Q: What does SevenNet-0 (machine-learned potential) give for CdMg₃S₂Te₂ (Cmm2)?
A: The compression modulus is 41 GPa.

Q: What does PET-OMAD-S (machine-learned potential) give for In₅AlN₆ (P3m1)?
A: The compression modulus is 141 GPa.

Task: estimate the SevenNet-l3i5 (machine-learned potential) result for ZnSnN₂ (P2₁/c).
Answer: compression modulus 122 GPa

Task: estimate the MACE-MPA-0 (machine-learned potential) result for hP12-WB₂.
Answer: compression modulus 327 GPa
When WB2 (P63/mmc) is measured, the bulk modulus is 349 GPa (powder, ultrasonic).

Q: What does PET-OMat-S (machine-learned potential) give for CoPt₂Ni₉ (P4/mmm)?
A: The compression modulus is 204 GPa.

Q: What does SevenNet-l3i5 (machine-learned potential) give for B2 LiPd?
A: The compression modulus is 61 GPa.

Q: What does DFT-PBE give for CsKCl₂ (R-3m) (at 2 GPa)?
A: The compression modulus is 23 GPa.

Q: What does DFT-PBEsol give for InMnBr₃ (R3m) (remark: not the ground state)?
A: The compression modulus is 28 GPa.

Q: What does DFT-PBE give for Sn2SSe (R-3m)?
A: The compression modulus is 51 GPa.

Task: estimate the DFT-PBEsol result for Cs4SnS4 (P-43m).
Answer: compression modulus 15 GPa

Task: estimate the EAM (force field) result for Au (Fm-3m).
Answer: compression modulus 167 GPa
Experiment gives it a bulk modulus of 167 GPa (fcc, ultrasonic).

Q: What does PET-MAD-S 1.6 (machine-learned potential) give for TaRu₁₁ (R32)?
A: The compression modulus is 254 GPa.

Q: What does PET-MAD-S 1.6 (machine-learned potential) give for Cd₄Mg₃SeTe₆ (R3m)?
A: The compression modulus is 38 GPa.

Q: What does DFT-PBE give for Cs2AgGaF6 (Fm-3m)?
A: The compression modulus is 41 GPa.

Q: What does PET-OMat-S (machine-learned potential) give for AlCo₆P₄ (P-6m2)?
A: The compression modulus is 206 GPa.

Task: estimate the DFT (LDA) result for BN (F-43m).
Answer: compression modulus 394 GPa
As measured, it has a bulk modulus of 369 GPa (cubic).